First-principles data

[DFT (PBEsol)] CaAu₂Se₄ (space group I4₁/a, no. 88) (remark: doubtful: the gap is so narrow that the bands may be inverted): electron effective mass m* = 0.49 m0
[revTPSS] AlB2-type TaB2 (space group P6/mmm): volume per atom = 9.1 Å³/atom; vs lab value: volume 8.90 Å³/atom (diffraction)